DFT results

* corundum-type In2O3 in R-3c: DFT (LDA) calculated lowest direct band-gap energy E_dir 1.143 eV [experiment: In2O3 (cubic, Ia-3): band gap = 2.8 eV (direct)]
* ScLiSe2 in #164: DFT (r2SCAN) calculated lowest direct band-gap energy E_dir 2.292 eV
* In2GaN3 in #164, (0001)-plane biaxial strain: -1%: DFT (LDA) calculated lowest direct band-gap energy E_dir 0.743 eV
* ordered Rb0.5K0.5LiSe in #99, (110)-plane biaxial strain: +1.5%: DFT (r2SCAN) calculated lowest direct band-gap energy E_dir 2.938 eV
* Sn6SiO8 in #216: hybrid DFT (HSE06) calculated lowest direct band-gap energy E_dir 2.612 eV, median optical transition energy 6.076 eV
* Ga5AlN6 in #156: DD-RSH-CAM calculated lowest direct band-gap energy E_dir 3.865 eV
* ordered NaGa0.5Al0.5O2 in #82: r²SCAN0 calculated lowest direct band-gap energy E_dir 6.517 eV
* CdI2-type tin diselenide, uniaxial [1-100] strain of +2.25%, laterally clamped: rVV10 (remark: doubtful: the gap is so narrow that the bands may be crossed or inverted) calculated lowest direct band-gap energy E_dir 0.150 eV [experiment: unstrained SnSe2 (CdI2 type, P-3m1): smallest direct gap = 1.97 eV (single crystal, 77 K, allowed direct transitions, optical absorption edge)]
* ScInCdSe3 in #63: hybrid DFT (HSE06) (remark: doubtful: this method may have relaxed the cell to another structure than the given one) calculated lowest direct band-gap energy E_dir 2.037 eV, harmonic average of the effective mass of holes over crystal directions 1.611 m_0, VRH shear modulus G 9.45 GPa, isotropic Young's modulus in the Voigt–Reuss–Hill (VRH) scheme 24.23 GPa
* BeTe (beryllium telluride) in #136, under an applied pressure of 2 GPa: hybrid DFT (HSE06) calculated lowest direct band-gap energy E_dir 2.864 eV [experiment: BeTe (F-43m) at ambient pressure: smallest direct gap = 4.2 eV]
* ordered BaGe0.5Si0.5N2 in #82: LDA+SOC calculated lowest direct band-gap energy E_dir 2.510 eV
* Rb2LiTlCl6 in #225: HSEsol+SOC calculated lowest direct band-gap energy E_dir 2.789 eV
* CsCdTlCl6 in #149, (0001)-plane biaxial strain: +1.5%: hybrid DFT (HSE06) calculated lowest direct band-gap energy E_dir 3.433 eV
* MgHgS2 in P-4m2: DFT (LDA) calculated lowest direct band-gap energy E_dir 1.101 eV
* KNaTiF6 in #149: hybrid DFT (HSE06) calculated lowest direct band-gap energy E_dir 7.320 eV
* Cu2SiS3 in Imm2: HSEsol calculated lowest direct band-gap energy E_dir 1.206 eV, VRH shear modulus G 38.59 GPa, isotropic Young's modulus in the Voigt–Reuss–Hill (VRH) scheme 101.4 GPa, polycrystalline Poisson's ratio ν (Hill average) 0.314, longitudinal wave velocity of the polycrystalline aggregate 5.930 km s⁻¹, shear sound speed (polycrystalline) 3.090 km s⁻¹ [experiment: Cu2SiS3 (Cc): band gap = 2.56 eV (powder)]
* Rb4HgSb2 in R-3m: hybrid DFT (HSE06) calculated lowest direct band-gap energy E_dir 1.401 eV
* Bi3AsO4F4 in P1: HSE06+D3(BJ) calculated lowest direct band-gap energy E_dir 4.614 eV
* TaIrSi in F-43m, -1.5% uniaxial strain along [111]: hybrid DFT (HSE06) calculated lowest direct band-gap energy E_dir 2.180 eV, E(ε) − E(0) 3.920 meV atom⁻¹, σ (uniaxial, tension positive) -4.860 GPa
* GaS (gallium(II) sulfide) in #160, (0001)-plane biaxial strain: -1.5%: r²SCAN0 calculated lowest direct band-gap energy E_dir 4.144 eV [experiment: unstrained GaS (P63/mmc): smallest direct gap = 2.92 eV (modulated reflectance at room temperature)]
* C4N6 in #64: CAM-B3LYP calculated lowest direct band-gap energy E_dir 6.382 eV
* BaTa2O6 (barium metatantalate) in #162, (11-20)-plane biaxial strain: +1.5%: DFT-PBEsol calculated lowest direct band-gap energy E_dir 4.476 eV [experiment: unstrained BaTa2O6 (tetragonal, P4/mbm): band gap = 3.8 eV]
* ordered Sc0.75In0.25N in #139, under an applied pressure of 3 GPa: DD-RSH-CAM calculated lowest direct band-gap energy E_dir 1.909 eV
* Zr3S4Se2 in #156: MS-PBEl calculated lowest direct band-gap energy E_dir 1.310 eV
* wurtzite cadmium oxide: revPBE0 calculated lowest direct band-gap energy E_dir 1.838 eV [experiment: CdO (rocksalt, Fm-3m): smallest direct gap = 2.3 eV (optical band gap)]
* MgTl2SiSe4 in #121, (001)-plane biaxial strain: +2%: hybrid DFT (HSE06) calculated lowest direct band-gap energy E_dir 1.350 eV, E(ε) − E(0) 3.377 meV atom⁻¹, mean biaxial stress (tension positive) 0.959 GPa
* beta-hafnium molybdate: hybrid DFT (HSE06) calculated lowest direct band-gap energy E_dir 4.448 eV
* KLi2As in #166, lattice fixed to that of KLi2P: DFT-PBEsol calculated lowest direct band-gap energy E_dir 0.352 eV
* Sr2SnI6 in #12, (001)-plane biaxial strain: +1.5%: HSE06+D3(BJ) calculated lowest direct band-gap energy E_dir 3.099 eV, E(ε) − E(0) 1.631 meV atom⁻¹, mean biaxial stress (tension positive) 0.400 GPa
* SnInPSe in #156: r²SCAN+rVV10 calculated lowest direct band-gap energy E_dir 0.363 eV
* BaScCuTe3 in Cmcm: hybrid DFT (HSE06) calculated lowest direct band-gap energy E_dir 1.278 eV
* ordered InP0.8As0.2 in #44: hybrid DFT (HSE06) calculated lowest direct band-gap energy E_dir 1.161 eV